DFT results

LuPt<sub>2</sub>Zn (space group Fm-3m); r²SCAN; density 15.35 g/cm³; cohesive energy 5.23 eV/atom; states at Fermi level 0.45 per eV per atom
potassium triiodide (space group P4/mmm); HSE; calculated band gap 1.52 eV
LaMnSb<sub>2</sub> (space group P4/nmm); r²SCAN (remark: the magnetic order is undecided); largest atomic moment 4.17 μB; magnetisation 0.00 T; size of the spin polarisation at Fermi level 0.0 %; lead of parallel spins over the best other order -1 meV per magnetic atom
C<sub>5</sub>H<sub>5</sub>NBrCl (space group P-1); r²SCAN+D4; volume 12.8 Å³/atom [measured: volume = 12.59 Å³/atom (295 K, diffraction)]
NaSbSe2 (space group Pc); r²SCANh; formation energy -0.76 eV/atom
lithium osmate (space group P6<sub>3</sub>22); r²SCAN; calculated band gap 0.00 eV
NaWF7 (space group R3m); GGA-PBE; calculated band gap 4.26 eV
C15 YbNi<sub>2</sub>; r²SCAN; largest atomic moment 0.27 μB; magnetisation 0.17 T; size of the spin polarisation at Fermi level 70 %; lead of parallel spins over the best other order 5 meV per magnetic atom